First-principles data

| Crystal | Space group | Functional | Volume [Å³/atom] | experiment |
|---|---|---|---|---|
| Rb2NpSe3 | C2/m | r²SCAN+rVV10 | 33.0 | - |
| TlAgReCl6 | P-31c | r²SCAN+rVV10 | 28.1 | - |
| Ba3Mn2IrO9 | R-3m | r²SCAN+U | 13.4 | - |
| iridium trifluoride | C2/m | r²SCAN+rVV10 | 13.3 | IrF3 (R-3c): volume 12.13 Å³/atom (diffraction) |